DFT results

Task: estimate the HSE06@PBE result for a 2D slab of Ga3 Se1 Te2 in C2/m, monoclinic (2-layer).
Answer: electron affinity 3.5 eV

Q: What does GGA-PBE give for the (1 0 0) ordered Ga0.8Al0.2Sb surface in Imm2, orthorhombic (thickness t = 4.4 Å)?
A: The electron affinity is 3.9 eV.

Task: estimate the PBE+D3(BJ) result for a 2D slab of ordered SnS1.75Se0.25 in Pm, monoclinic (number of layers: 1) (remark: doubtful).
Answer: electron affinity 5.2 eV

Task: estimate the GGA-PBEsol result for the (1 0 0) Al2 As1 B1 P2 surface in Imm2, orthorhombic (thickness t = 9.2 Å).
Answer: electron affinity 4.7 eV

Q: What does GGA-PBEsol give for the (110) surface of stishovite (SiO2) in P42/mnm (8.9 Å film)?
A: The electron affinity is 4.2 eV.
Measurements on SiO2 (amorphous) find an electron affinity of 0.9 eV (300 K, approximate).

Q: What does HSEsol give for B-site Si in a sheet of B1 N1 (Si doping level: 6.25%) (remark: doubtful)?
A: The electron affinity is 2.4 eV.

Task: estimate the revPBE+D3(BJ) result for a 2D slab of In1 Te1 in R3m, rhombohedral (number of layers: 1).
Answer: electron affinity 3.7 eV

Q: What does PBE+D3 give for the (1 0 0) ordered Sn0.5Si0.5O2 surface in Pmn21, orthorhombic (thickness t = 8.9 Å)?
A: The electron affinity is 5.8 eV.

Task: estimate the PBE+D3 result for the (1 1 0) As2 Ga1 Li1 Na2 surface in Cmce, orthorhombic (thickness t = 13.9 Å).
Answer: electron affinity 3.2 eV

Q: What does HSE06@PBE give for the (1 0 0) As1 In3 P2 surface in I-4m2, tetragonal (thickness t = 6.4 Å)?
A: The electron affinity is 4.3 eV.

Q: What does PBE0@PBE give for the (11-20) Ba2 F3 H1 surface in R3m, rhombohedral (thickness t = 4.4 Å)?
A: The electron affinity is 0.4 eV.

Task: estimate the SCAN result for a 2D slab of FeOCl-type TiNI (number of layers: 1).
Answer: electron affinity 5.4 eV

Task: estimate the DFT-LDA result for a 2D slab of Ga1 In1 Se1 Te1 in Cm, monoclinic (number of layers: 1).
Answer: electron affinity 4.5 eV

Q: What does GGA-PBE give for the (11-20) surface of Al2CS in R3m (13.8 Å film)?
A: The electron affinity is 3.9 eV.

Task: estimate the GGA-PBEsol result for the (11-20) ordered PbS0.5Se0.5 surface in R-3m, rhombohedral (thickness t = 8.6 Å).
Answer: electron affinity 3.5 eV

Task: estimate the r²SCAN+D4 result for the (1 1 0) rock-salt RbBr surface (thickness t = 7.4 Å).
Answer: electron affinity 1.3 eV

Task: estimate the GGA-PBE result for the (001) surface of rock-salt ScN in Fm-3m (6.8 Å film).
Answer: electron affinity 3.3 eV

Q: What does GGA-PBEsol give for the (11-20) ordered InP0.2As0.8 surface in R3m, rhombohedral (thickness t = 8.6 Å)?
A: The electron affinity is 4.1 eV.

Q: What does PBE0@PBE give for a 2D slab of 1T-SnS2 (2-layer)?
A: The electron affinity is 4.7 eV.
In experiments on SnS2 (P-3m1), the electron affinity is 4.2 eV.

Task: estimate the GGA-PBEsol result for the (100) surface of TiO2-II in Pbcn (6.8 Å film).
Answer: electron affinity 5.2 eV
Experimentally, TiO2 (phase not stated) has an electron affinity of 4 eV.

Task: estimate the GGA-PBE result for the (10-10) wurtzite GaN surface (thickness t = 11.0 Å).
Answer: electron affinity 4.0 eV
When it is measured, the electron affinity is 4.06 eV ((10-10) face, scanning tunnelling spectroscopy in vacuum).

Task: estimate the GGA-PBEsol result for a 2D slab of S6 Sn2 Zr1.
Answer: electron affinity 5.7 eV

Task: estimate the HSE06@PBE result for a 2D slab of Mo1 S3 Se1 W1 in Cm, monoclinic (number of layers: 1) (remark: doubtful).
Answer: electron affinity 3.8 eV

Task: estimate the GGA-PBEsol result for the (110) surface of antifluorite K2PtCl6 in Fm-3m (13.7 Å film).
Answer: electron affinity 5.2 eV